TlSc2I6 (space group C2/m) was studied in r2SCAN+rVV10 shifted to the HSE06 gap, where its static refractive index n(0) equals 2.37, its ε∞ equals 5.63, its index of refraction n for 589 nm light equals 1.99, its birefringence in the long-wavelength limit equals 0.376, its birefringence at 589 nm equals 0.745 and its threshold energy for direct absorption of 1 per micrometer equals 1.33 eV.

Within r2SCAN+U shifted to the HSE06 gap, K2LiCoF6 (space group Immm) is found to have a static refractive index n(0) of 1.52, an ε∞ of 2.30, an index of refraction n for 589 nm light of 1.53, a V-number of 38, a threshold energy for direct absorption of 1 per micrometer of 4.28 eV and a computed offset of the absorption onset above the band gap of 0.25 eV.

C5H16N2O11S2U (space group P-1) was studied in r2SCAN+rVV10 shifted to the HSE06 gap, where its static refractive index n(0) equals 1.67, its ε∞ equals 2.79, its index of refraction n for 589 nm light equals 1.69, its birefringence in the long-wavelength limit equals 0.050, its birefringence at 589 nm equals 0.049 and its V-number equals 41.

wurtz-stannite Ag2CdSnS4 was studied in r2SCAN+rVV10 shifted to the HSE06 gap, where its static refractive index n(0) equals 2.49, its ε∞ equals 6.22, its index of refraction n for 589 nm light equals 2.67, its birefringence in the long-wavelength limit equals 0.075, its birefringence at 589 nm equals 0.205 and its threshold energy for direct absorption of 1 per micrometer equals 1.53 eV.

Within r2SCAN+rVV10 shifted to the HSE06 gap, TlTeF5 (space group Pnma) is found to have a static refractive index n(0) of 1.73, an ε∞ of 2.99, an index of refraction n for 589 nm light of 1.76, a birefringence in the long-wavelength limit of 0.055, a birefringence at 589 nm of 0.058 and a V-number of 37.

Ba2YbTaO6 (space group Fm-3m) was studied in r2SCAN shifted to the HSE06 gap, where its static refractive index n(0) equals 1.87, its ε∞ equals 3.50, its index of refraction n for 589 nm light equals 1.89, its V-number equals 66, its threshold energy for direct absorption of 1 per micrometer equals 5.02 eV and its computed offset of the absorption onset above the band gap equals 0.11 eV.

Within r2SCAN+rVV10 shifted to the HSE06 gap, CaBi2S4 (space group R-3m) is found to have a static refractive index n(0) of 2.98, an ε∞ of 8.86, an index of refraction n for 589 nm light of 3.38, a birefringence in the long-wavelength limit of 0.189, a birefringence at 589 nm of 0.290 and a threshold energy for direct absorption of 1 per micrometer of 2.24 eV.

TlPrMo2O8 (space group Pbcn) was studied in r2SCAN shifted to the HSE06 gap, where its static refractive index n(0) equals 2.05, its ε∞ equals 4.18, its index of refraction n for 589 nm light equals 2.11, its birefringence in the long-wavelength limit equals 0.038, its birefringence at 589 nm equals 0.043 and its V-number equals 24.

Within r2SCAN+U shifted to the HSE06 gap, CaScMo2O8 (space group I-4) is found to have a static refractive index n(0) of 2.31, an ε∞ of 5.32, an index of refraction n for 589 nm light of 2.13, a birefringence in the long-wavelength limit of 0.100, a birefringence at 589 nm of 0.327 and a threshold energy for direct absorption of 1 per micrometer of 1.87 eV.

Ce3MgAlS7 (space group P6_3) was studied in r2SCAN shifted to the HSE06 gap, where its static refractive index n(0) equals 2.23, its ε∞ equals 4.95, its index of refraction n for 589 nm light equals 2.29, its birefringence in the long-wavelength limit equals 0.032, its birefringence at 589 nm equals 0.035 and its V-number equals 28.

Within r2SCAN shifted to the HSE06 gap, KCrZrS4 (space group Pm) is found to have a static refractive index n(0) of 2.51, an ε∞ of 6.30, an index of refraction n for 589 nm light of 3.00, a birefringence in the long-wavelength limit of 0.400, a birefringence at 589 nm of 1.006 and a threshold energy for direct absorption of 1 per micrometer of 2.15 eV.

Within r2SCAN shifted to the HSE06 gap, silver niobate (AgNbO3) (space group R3c) is found to have a static refractive index n(0) of 2.35, an ε∞ of 5.53, an index of refraction n for 589 nm light of 2.45, a birefringence in the long-wavelength limit of 0.111, a birefringence at 589 nm of 0.129 and a V-number of 17.

YInSn2Br8 (space group P2/m) was studied in r2SCAN+rVV10 shifted to the HSE06 gap, where its static refractive index n(0) equals 2.18, its ε∞ equals 4.75, its index of refraction n for 589 nm light equals 2.33, its birefringence in the long-wavelength limit equals 0.027, its birefringence at 589 nm equals 0.009 and its threshold energy for direct absorption of 1 per micrometer equals 2.94 eV.

In experiments on MoTe2 (2H, P63/mmc), the refractive index is 3.3 (at 1550 nm, along c, spectroscopic ellipsometry) and the electronic permittivity is 20.3 (in the basal plane, infrared reflectivity). In experiments on MoTe2 (P63/mmc), the size of the birefringence is 1.54 (roughly, negative, for light of 1,550 nm, by spectroscopic ellipsometry, on exfoliated multilayer flakes). MoTe2 (space group P63mc) was studied in r2SCAN+rVV10 shifted to the HSE06 gap, where its static refractive index n(0) equals 3.84, its ε∞ equals 14.8, its index of refraction n for 589 nm light equals 4.70, its birefringence in the long-wavelength limit equals 0.829, its birefringence at 589 nm equals 0.844 and its threshold energy for direct absorption of 1 per micrometer equals 1.44 eV.

C7H5CuN3O2 (space group Pnma) was studied in r2SCAN+rVV10 shifted to the HSE06 gap, where its static refractive index n(0) equals 1.82, its ε∞ equals 3.30, its index of refraction n for 589 nm light equals 1.86, its birefringence in the long-wavelength limit equals 0.059, its birefringence at 589 nm equals 0.065 and its V-number equals 24.

CaAuO2 (space group C2/m) was studied in r2SCAN shifted to the HSE06 gap, where its static refractive index n(0) equals 2.56, its ε∞ equals 6.57, its index of refraction n for 589 nm light equals 2.94, its birefringence in the long-wavelength limit equals 0.641, its birefringence at 589 nm equals 1.114 and its threshold energy for direct absorption of 1 per micrometer equals 2.45 eV.

Within r2SCAN+rVV10 shifted to the HSE06 gap, C9H14Br4 (space group P-1) is found to have a static refractive index n(0) of 1.77, an ε∞ of 3.12, an index of refraction n for 589 nm light of 1.79, a birefringence in the long-wavelength limit of 0.111, a birefringence at 589 nm of 0.120 and a V-number of 41.

C3H8S2 (space group P2_1/c) was studied in r2SCAN+rVV10 shifted to the HSE06 gap, where its static refractive index n(0) equals 1.74, its ε∞ equals 3.02, its index of refraction n for 589 nm light equals 1.76, its birefringence in the long-wavelength limit equals 0.082, its birefringence at 589 nm equals 0.091 and its V-number equals 40.

Within r2SCAN+rVV10 shifted to the HSE06 gap, Sb4O5Cl2 (space group P2_1/c) is found to have a static refractive index n(0) of 2.17, an ε∞ of 4.69, an index of refraction n for 589 nm light of 2.26, a birefringence in the long-wavelength limit of 0.097, a birefringence at 589 nm of 0.115 and a V-number of 17.

Experiment gives MnAl(HPO4)2(OH)·6H2O (P-1) a refractive index of 1.529 (sinkankasite, at 589 nm, middle principal value). Within r2SCAN+U+rVV10 shifted to the HSE06 gap, sinkankasite (MnAl(HPO4)2(OH)·6H2O) is found to have a static refractive index n(0) of 1.54, an ε∞ of 2.36, an index of refraction n for 589 nm light of 1.55, a birefringence in the long-wavelength limit of 0.020, a birefringence at 589 nm of 0.021 and a V-number of 85.

Within r2SCAN+rVV10 shifted to the HSE06 gap, C11H8O3 (space group P-1) is found to have a static refractive index n(0) of 1.85, an ε∞ of 3.42, an index of refraction n for 589 nm light of 1.92, a birefringence in the long-wavelength limit of 0.496, a birefringence at 589 nm of 0.578 and a V-number of 16.

Within r2SCAN+rVV10 shifted to the HSE06 gap, K3CeSc3Se8 (space group R-3m) is found to have a static refractive index n(0) of 2.42, an ε∞ of 5.84, an index of refraction n for 589 nm light of 2.71, a birefringence in the long-wavelength limit of 0.274, a birefringence at 589 nm of 0.495 and a threshold energy for direct absorption of 1 per micrometer of 2.38 eV.

Within r2SCAN+U+rVV10 shifted to the HSE06 gap, Sn2VCl6 (space group P2_1/c) is found to have a static refractive index n(0) of 2.05, an ε∞ of 4.20, an index of refraction n for 589 nm light of 2.13, a birefringence in the long-wavelength limit of 0.030, a birefringence at 589 nm of 0.043 and a V-number of 17.

FrIF6 (space group R-3) was studied in r2SCAN shifted to the HSE06 gap + SOC, where its static refractive index n(0) equals 1.66, its ε∞ equals 2.75, its index of refraction n for 589 nm light equals 1.69, its birefringence in the long-wavelength limit equals 0.008, its birefringence at 589 nm equals 0.005 and its V-number equals 25.